Computed values

* BaSrHgSb2 in Cmc21: PBEsol+D3(BJ) wavenumber of the lowest-lying optical phonon at the Brillouin zone centre (negative if imaginary) 34.06 1/cm
* Sc4Ga3N7 in R-3m: PET-OMat-S (machine-learned potential) wavenumber of the lowest-lying optical phonon at the Brillouin zone centre (negative if imaginary) -83.01 1/cm
* BaNi3Ag2 in P6/mmm: r2SCAN wavenumber of the lowest-lying optical phonon at the Brillouin zone centre (negative if imaginary) 22.88 1/cm
* Au2BrI in P-421m, 0.5 GPa: LDA wavenumber of the lowest-lying optical phonon at the Brillouin zone centre (negative if imaginary) 11.28 1/cm
* LaCoPoO6 in P312: r2SCAN wavenumber of the lowest-lying optical phonon at the Brillouin zone centre (negative if imaginary) 115.0 1/cm
* Sc2RuGa in P4/mmm, at 1.5 GPa: AM05 wavenumber of the lowest-lying optical phonon at the Brillouin zone centre (negative if imaginary) 134.1 1/cm
* Zn2SnTe2Se2 in P2, 6 GPa: PET-OMat-S (machine-learned potential) wavenumber of the lowest-lying optical phonon at the Brillouin zone centre (negative if imaginary) 39.07 1/cm
* Rb2InAlS4 in P2/m: optPBE-vdW wavenumber of the lowest-lying optical phonon at the Brillouin zone centre (negative if imaginary) 62.87 1/cm
* ZrTaSi in I4/mmm, +3% shear strain between [001] and [100]: PBEsol wavenumber of the lowest-lying optical phonon at the Brillouin zone centre (negative if imaginary) 134.7 1/cm
* Zn4SSe3 in I-42m, +2% uniaxial deformation along [001]: PBEsol wavenumber of the lowest-lying optical phonon at the Brillouin zone centre (negative if imaginary) 71.87 1/cm, relative permittivity εr (electronic contribution, averaged over directions) 7.100, zero-frequency electronic refractive index (directional average) 2.665
* Mg3MoP4 in Pmn21: PBEsol wavenumber of the lowest-lying optical phonon at the Brillouin zone centre (negative if imaginary) 45.06 1/cm
* Ruddlesden-Popper Sr2TiO4, +2.4% [110]/[001] shear strain: r2SCAN wavenumber of the lowest-lying optical phonon at the Brillouin zone centre (negative if imaginary) 117.3 1/cm, relative permittivity εr (electronic contribution, averaged over directions) 4.550, zero-frequency electronic refractive index (directional average) 2.133 [expt.: unstrained Sr2TiO4 (I4/mmm): electronic permittivity = 4.5 (powder, infrared reflectivity fit)]